Computed values

formula; symmetry; system; measured; method; remark; V/N [A^3/atom]
ZrSi7C8; P3m1; -; -; PET-OMat-S (machine-learned potential); -; 11.2
MoWN2; Pmm2; under uniaxial strain of -0.75% in the [100] direction; -; GGA-PBE; -; 10.3
WTi; Cmmm; under uniaxial strain of +2.4% in the [001] direction; -; EAM (force field); -; 17.0
B1 cadmium(II) telluride; -; -; CdTe (F-43m): volume = 34.01 Å³/atom (diffraction); GGA-PBEsol; -; 26.8
Mo2Nb2S5Se3; P3m1; -; -; GFN1-xTB (tight binding); doubtful: it relaxed to a cell whose proportions differ from the given one's by over 8%; 17.6
Hg3Sb2; Pn-3m; -; -; GGA-PBE; -; 32.3
MgGeSi2N4; I-4; -; -; PET-OMat-S (machine-learned potential); -; 11.7
zinc-blende iron mononitride; F-43m; under uniaxial strain of +0.8% in the [110] direction; unstrained FeN (F-43m): volume = 9.99 Å³/atom (diffraction); GGA-PBEsol; -; 9.1
Ti3La2Li2O10; I4/mmm; biaxially strained by +1.5% in the (110) plane; -; PET-OMat-S+D3(BJ) (machine-learned potential); -; 11.6
BaCaTi2O6; Cm; -; -; SevenNet-l3i5 (machine-learned potential); -; 12.7
GeSiC; Imm2; biaxially strained by -1% in the (001) plane; -; GFN1-xTB (tight binding); -; 15.2
Al3MgB8; Fmmm; -; -; GGA-PBEsol; -; 8.6
SnSi7; P-43m; -; -; MS2; -; 21.6
HfSSe; P3m1; P3m1-ordered, unlike-pair fraction 50%; -; MACE-MPA-0+D3(BJ) (machine-learned potential); -; 22.7
Cs2Ag4Cl4IBr; Pm; -1.6% uniaxial strain along [001]; -; CHGNet 0.3.0 (machine-learned potential); -; 33.5
Bi6NiCo2O18; P321; -; -; PBE+U; -; 13.1
tellurium(II) bromide; P4_2/mnm; -; -; PET-OMAD-S+D3(BJ) (machine-learned potential); -; 37.1
Cu3TaTe3Se; R3m; +2.4% biaxial strain in the (10-10) plane; -; GGA-PBEsol; -; 25.2
ZrSi3O8; P-4m2; -; -; GGA-PBEsol; -; 20.0
Sn3SiO8; Cmmm; -; -; GGA-PBE; -; 11.4
WMo2ReS8; P-6m2; +2.4% biaxial strain in the (0001) plane; -; PBE+D3(BJ); -; 17.8
PdCoSi; P-62m; non-spin-polarized; -; GGA-PBEsol; -; 12.2
GaInN2; P3m1; under uniaxial strain of -0.5% in the [0001] direction; -; GGA-PBE; -; 13.9
CdAuSb; P4/nmm; -; -; DFT-LDA; -; 24.0